DFT results

Calculations on In3GaSe3S (P3m1) (+2.4% biaxial strain in the (0001) plane, other dimensions held) with PBE+D3(BJ) (remark: without LO-TO splitting) yield a top zone-centre optical mode of 259 cm^-1.
With LDA, we obtain for intermetallic CoAl3 (P4/mmm, tetragonal) (+1.6% (001) biaxial strain) (remark: without LO-TO splitting) a top zone-centre optical mode of 318 cm^-1.
With MACE-MPA-0 (machine-learned potential), we obtain for intermetallic WCo3PtNi3 (P-4m2, tetragonal) (remark: without LO-TO splitting) a top zone-centre optical mode of 224 cm^-1.
Calculations on Mg2AsBr (R3m, rhombohedral) with PBE (remark: without LO-TO splitting) yield a top zone-centre optical mode of 332 cm^-1.
With PBEsol, we obtain for Ag5PS4Cl2 (Amm2) (remark: without LO-TO splitting) a top zone-centre optical mode of 501 cm^-1.
Calculations on ordered PbSe0.25S0.25Te0.5 (P2/m, monoclinic) with MACE-MPA-0 (machine-learned potential) (remark: without LO-TO splitting) yield a top zone-centre optical mode of 150 cm^-1.
Calculations on CrZrCN (R3m, rhombohedral) with PET-OMat-S (machine-learned potential) (remark: not the ground state; without LO-TO splitting) yield a top zone-centre optical mode of 634 cm^-1.
Calculations on cubic perovskite PbSnO3 (under 3 GPa pressure) with PBEsol (remark: without LO-TO splitting) yield a top zone-centre optical mode of 704 cm^-1.
With PBEsol, we obtain for NiAl2O4 (Fd-3m) (remark: without LO-TO splitting) a top zone-centre optical mode of 738 cm^-1. In experiments on NiAl2O4 (alloy, Fd-3m), the highest zone-centre phonon is 748 cm⁻¹ (nanostructure, Raman).
With GFN1-xTB (tight binding), we obtain for In2AlP2As (I-4m2) (remark: without LO-TO splitting) a top zone-centre optical mode of 364 cm^-1.
Calculations on ordered W0.5Mo0.5S2 (P-6m2, hexagonal) with PBE+D3(BJ) (remark: without LO-TO splitting) yield a top zone-centre optical mode of 467 cm^-1.
With PBE+D4, we obtain for Sb2Se2Te (R-3m, rhombohedral) (+2% (0001) biaxial strain) (remark: without LO-TO splitting) a top zone-centre optical mode of 185 cm^-1.
Calculations on CuTaSe3 (copper tantalum selenide) (Amm2, orthorhombic) with PET-OMAD-S (machine-learned potential) (remark: without LO-TO splitting) yield a top zone-centre optical mode of 243 cm^-1.
With PBEsol, we obtain for intermetallic LiMg2Pt (Fm-3m, cubic) (remark: without LO-TO splitting) a top zone-centre optical mode of 366 cm^-1.
With PBE, we obtain for InAlO3 (indium aluminum oxide) (R3m, rhombohedral) (-1.5% (10-10) biaxial strain) (remark: without LO-TO splitting) a top zone-centre optical mode of 653 cm^-1.
Calculations on L12 Pd3Au (Pm-3m, cubic) (+2% (110) biaxial strain, out-of-plane dimension fixed) with r2SCAN (remark: without LO-TO splitting) yield a top zone-centre optical mode of 181 cm^-1.
With r2SCAN, we obtain for marcasite FeS2 (Pnnm) (+1.6% uniaxial strain along [001]) (remark: without LO-TO splitting) a top zone-centre optical mode of 454 cm^-1. Experimentally, unstrained FeS2 (Pnnm) has a highest zone-centre phonon of 455 cm⁻¹ (Raman scattering).
With CHGNet 0.3.0 (machine-learned potential), we obtain for CSi7 (R3, rhombohedral) (remark: without LO-TO splitting) a top zone-centre optical mode of 702 cm^-1.
Calculations on Bi2Te3 (R-3m) with PBE+D3(BJ) (remark: without LO-TO splitting) yield a top zone-centre optical mode of 141 cm^-1. Measurements on it find a highest zone-centre phonon of 134 cm⁻¹ (tetradymite, Raman spectroscopy).
With MACE-MPA-0 (machine-learned potential), we obtain for TiNb2N3 (P-3m1) (remark: without LO-TO splitting) a top zone-centre optical mode of 532 cm^-1.
With PBE, we obtain for rock-salt AgCl (Fm-3m, cubic) (remark: without LO-TO splitting) a top zone-centre optical mode of 95 cm^-1. As measured, it has a highest zone-centre phonon of 119 cm⁻¹ (25 K, far-infrared reflection).
Calculations on B2 CoFe (Pm-3m) with EAM (force field) (remark: without LO-TO splitting) yield a top zone-centre optical mode of 289 cm^-1.
With SevenNet-0 (machine-learned potential), we obtain for Si-XII (remark: without LO-TO splitting) a top zone-centre optical mode of 336 cm^-1. When Si (diamond cubic, Fd-3m) is measured, the highest zone-centre phonon is 520.4 cm⁻¹ (Raman spectroscopy).
With CHGNet 0.3.0 (machine-learned potential), we obtain for half-Heusler YPtSb (remark: without LO-TO splitting) a top zone-centre optical mode of 113 cm^-1.
Calculations on GaAl2As3 (gallium aluminum arsenide) (P3m1, trigonal) (+2.4% (0001) biaxial strain) with GFN1-xTB (tight binding) (remark: without LO-TO splitting) yield a top zone-centre optical mode of 341 cm^-1.
Calculations on YScGaN3 (P3m1) with PBEsol (remark: without LO-TO splitting) yield a top zone-centre optical mode of 622 cm^-1.
With r2SCAN, we obtain for NbFeSb half-Heusler (under +4.5% shear between [001] and [110]) (remark: without LO-TO splitting) a top zone-centre optical mode of 277 cm^-1.
Calculations on FeSi-type RuSi (P213) (+3% uniaxial strain along [111]) with PBE (remark: without LO-TO splitting) yield a top zone-centre optical mode of 433 cm^-1.
Calculations on ordered Hf0.5Zr0.5 (P-6m2, hexagonal) (-3% (0001) biaxial strain) with PBEsol (remark: without LO-TO splitting) yield a top zone-centre optical mode of 147 cm^-1.
With PET-OMAD-S (machine-learned potential), we obtain for TaVMoP3 (tantalum vanadium molybdenum phosphide) (P-6, hexagonal) (remark: without LO-TO splitting) a top zone-centre optical mode of 404 cm^-1.
Calculations on NaAgHgTe2 (sodium silver mercury telluride) (P-4m2, tetragonal) with AM05 (remark: without LO-TO splitting) yield a top zone-centre optical mode of 193 cm^-1.
Calculations on alpha-AlH3 (-1.6% (0001) biaxial strain) with PBE (remark: without LO-TO splitting) yield a top zone-centre optical mode of 1976 cm^-1.